First-principles data

tetragonal AuCs2Br5 (I4mm, tetragonal)
functional: r2SCAN+rVV10
number of electrons in occupied 5p states per Cs atom: 6.0
occupied Cs 5p band center relative to the valence band maximum: -7.20 eV
number of electrons in occupied 5d states per Au atom: 9.2
occupied Au 5d band center relative to the valence band maximum: -4.04 eV
number of electrons in occupied 4p states per Br atom: 5.5
occupied Br 4p band center relative to the valence band maximum: -1.87 eV

tetragonal IrRhTaTi (I-4m2, tetragonal)
functional: r2SCAN
volume-normalized absorption cross section of a small nanosphere in water (400–700 nm): 9.5 μm²/μm³
volume-normalized absorption cross section of a small nanosphere in water (700–1350 nm): 6.2 μm²/μm³

trigonal SnAg6Sr2 (P-3m1, trigonal)
functional: r2SCAN
number of electrons in occupied 4d states per Ag atom: 9.9
normalized first moment of the occupied Ag 4d projected density of states about EF: -5.01 eV
number of electrons in occupied 5s states per Sn atom: 1.7
normalized first moment of the occupied Sn 5s projected density of states about EF: -7.49 eV
number of electrons in occupied 5p states per Sn atom: 3.7
normalized first moment of the occupied Sn 5p projected density of states about EF: -2.47 eV

Cs2TlFeO4 (I-4)
functional: r2SCAN+U shifted to the HSE06 gap
energy at which direct absorption first reaches 1 per micrometre: 2.91 eV
theoretical absorption onset relative to the band gap: 0.11 eV
energy at which direct absorption first reaches 10 per micrometre: 3.08 eV
absorption coefficient at 589 nm from direct transitions: 0.00 per μm
ideal PCE at 0.5 μm absorber thickness (direct transitions only): 5.4 %

Cs6GaBi3 (P21/m)
functional: r2SCAN+rVV10
mean net atomic charge of Cs from Bader analysis: 0.65 e
mean net atomic charge of Ga from Bader analysis: 0.08 e
mean net atomic charge of Bi from Bader analysis: -1.33 e

orthorhombic PdNiBeO4 (Imma, orthorhombic)
functional: HSE06
theoretical energy gap: 1.50 eV

samsonite (MnAg4Sb2S6)
functional: r2SCAN
max. atomic-sphere spin moment ms: 4.37 Bohr magnetons
average spin splitting in the highest 1 eV of occupied states: 0.028 eV
average spin splitting in the lowest 1 eV of unoccupied states: 0.036 eV
ΔE (lowest non-altermagnetic order minus lowest altermagnetic order): 0.1 meV per magnetic atom

monoclinic C6H14ClNO (P21, monoclinic)
functional: r2SCAN+rVV10
number of electrons in occupied 2p states per N atom: 3.6
occupied N 2p band center relative to the valence band maximum: -7.03 eV
number of electrons in occupied 3p states per Cl atom: 5.7
occupied Cl 3p band center relative to the valence band maximum: -0.68 eV

tetragonal Sn3Zn4AuSr2 (P-4m2, tetragonal)
functional: r2SCAN
formation enthalpy: -0.44 eV per atom

monoclinic LiCoSO5H (P21/c, monoclinic)
functional: r2SCAN+U
average volume per atom: 10.0 Å^3/atom
expt.: volume 9.96 Å³/atom (diffraction)

Cd2GeSiAs4 (I-4)
functional: r2SCAN+rVV10
number of electrons in occupied 4s states per As atom: 1.7
occupied As 4s band center relative to the valence band maximum: -10.93 eV
number of electrons in occupied 4p states per As atom: 4.0
occupied As 4p band center relative to the valence band maximum: -2.83 eV

monoclinic CeKP4O12 (P21/c, monoclinic)
functional: r2SCAN+U
magnetization M: 0.06 μB/atom